| Crystal | Symmetry | Case | Theory | Remark | Result | experiment |
|---|---|---|---|---|---|---|
| KH2N(100) surface | P42/ncm, tetragonal | t_film = 12.4 Å | DFT-PBEsol | - | electron affinity χ 1.48 eV | - |
| GaAlN2 | Cm | As substituting for N (site 4 of 6), 1 in 18 | MACE-MPA-0+D3(BJ) (machine-learned potential) | - | substitutional energy 4.48 eV | - |
| CuAuSb2 | P-3m1, trigonal | Pt atom occupying a Cu lattice site (PtCu), 1 out of 9 | DFT-PBEsol | - | a-axis lattice constant 4.286 Å; unit-cell parameter c 5.290 Å; average nearest-neighbor distance at the 8-coordinate dopant site 2.759 Å; ΔV_atom/V_atom 0.628 % | - |
| LuCu5 | F-43m | neutral Lu vacancy, 24-atom cell, Cu-rich | DFT-r2SCAN | - | E_f 2.40 eV | - |
| Cu (copper) | Fm-3m, cubic | - | DFT-PBE | - | average DOS within approximately ±0.4 eV of the Fermi level 0.287 states/eV per atom | - |
| CsIO3 (cesium iodate) | R3m, rhombohedral | N atom occupying an O lattice site (NO), 1 out of 27 | DFT-HSE06 | doubtful | theoretical largest gap near E_F 2.511 eV | undoped CsIO3 (R3m): band gap 4.2 eV (powder) |
| CrSi2 | I4/mmm | - | DFT-r2SCAN | doubtful | average DOS within approximately ±0.2 eV of the Fermi level 0.062 states/eV per atom | - |
| φ-In2Ag(101) surface | - | t_film = 4.4 Å | PW91 | doubtful: it includes the strain energy of another functional's geometry | surface energy σ 0.59 J m⁻² | - |